Simulation summary

Na3CuCl4 [I-42m] by DFT-HSE06 => cell volume per atom 27.1 Å³ per atom
tetragonal AsLa2NbO8 [I-4m2, no. 119] by WC => cell volume per atom 15.8 Å³ per atom
monoclinic Cs3Fr2H6Rb [Cm, no. 8] by DFT-r2SCAN => cell volume per atom 32.2 Å³ per atom
cubic ordered Hg0.25Cd0.75Se [P-43m, no. 215] by DFT-r2SCAN => cell volume per atom 29.0 Å³ per atom
rhombohedral GeSSnTe [R3m, no. 160], +1.6% (0001) biaxial strain by DFT-r2SCAN => cell volume per atom 27.2 Å³ per atom
orthorhombic Ba3La [Pmm2, no. 25] by DFT-PBEsol => cell volume per atom 48.8 Å³ per atom
orthorhombic titania [Pmmn, no. 59] by PET-OMat-S+D3(BJ) (machine-learned potential) => cell volume per atom 11.3 Å³ per atom [observed: TiO2 (P42/mnm): volume 10.41 Å³/atom (diffraction)]
tetragonal NiP2Y [I-4m2, no. 119] by DFT (LDA) => cell volume per atom 15.8 Å³ per atom
KCu3Se2 [P-3m1] by DFT-PBEsol (remark: doubtful: two programs disagree under PBEsol) => cell volume per atom 24.6 Å³ per atom
cubic BNi6Sn2 [Fm-3m, no. 225] by PET-OMat-S (machine-learned potential) => cell volume per atom 12.2 Å³ per atom
orthorhombic nickel trialuminide [Pmmm, no. 47] by DFT-PBEsol => cell volume per atom 13.9 Å³ per atom
monoclinic Ag2CdSSiTe3 [Cm, no. 8] by DFT-r2SCAN => cell volume per atom 28.9 Å³ per atom
zinc-blende magnesium selenide, -1.2% (111) biaxial strain by DFT-r2SCAN => cell volume per atom 25.8 Å³ per atom
monoclinic Al5Cu [C2/m, no. 12] by DFT-HSE06 => cell volume per atom 15.5 Å³ per atom
tetragonal Rh2RuTi3 [P4/mmm, no. 123] by PET-OMat-S (machine-learned potential) => cell volume per atom 14.8 Å³ per atom
W2Nb3C5 [P-6m2] by DFT (LDA) => cell volume per atom 10.8 Å³ per atom
orthorhombic Al5MoTi2 [Pmmm, no. 47] by MS-B86bl => cell volume per atom 15.7 Å³ per atom
tetragonal CsF3Li2 [I4/mmm, no. 139] by r²SCAN+D3(BJ)-ATM => cell volume per atom 13.2 Å³ per atom
Cu8Se3O [F-43m] by DFT-r2SCAN => cell volume per atom 20.4 Å³ per atom
tetragonal LuMo5 [P4/mmm, no. 123], -1% strain applied along the [100] axis by DFT-PBEsol => cell volume per atom 16.5 Å³ per atom
tetragonal Au2BaP4 [I4/mmm, no. 139] by PET-OMat-S (machine-learned potential) => cell volume per atom 22.3 Å³ per atom [observed: Au2BaP4 (Fddd): volume 22.54 Å³/atom (293 K, diffraction)]
trigonal C4Si2TaW [P3m1, no. 156] by SevenNet-0 (machine-learned potential) => cell volume per atom 12.0 Å³ per atom
GeTi3O8 [P2/m] by DFT-r2SCAN => cell volume per atom 10.2 Å³ per atom
orthorhombic AsGa3InSb3 [Pmm2, no. 25], +1.5% strain applied along the [100] axis by MACE-MPA-0 (machine-learned potential) => cell volume per atom 29.9 Å³ per atom
orthorhombic K2PbSb2 [Ibam, no. 72] by DFT-r2SCAN => cell volume per atom 42.0 Å³ per atom
rhombohedral B2NP [R3m, no. 160] by GFN1-xTB (tight binding) => cell volume per atom 9.0 Å³ per atom
rhombohedral Al3As3In2P2 [R3m, no. 160] by rSCAN => cell volume per atom 23.9 Å³ per atom
Ni5AuPd2 [Cmmm] by DFT-PBEsol => cell volume per atom 12.4 Å³ per atom
cubic perovskite BaMoO3 [Pm-3m, no. 221], +1% strain applied along the [001] axis by DFT-r2SCAN => cell volume per atom 13.2 Å³ per atom
orthorhombic Mg3SeTe2 [Immm, no. 71] by DFT-HSE06 => cell volume per atom 24.2 Å³ per atom
orthorhombic C6Ta5W [C222, no. 21] by DFT-r2SCAN => cell volume per atom 13.7 Å³ per atom
NaRa2O6Br [Fm-3m], -1% biaxial strain in the (001) plane by DFT-HSE06 => cell volume per atom 14.4 Å³ per atom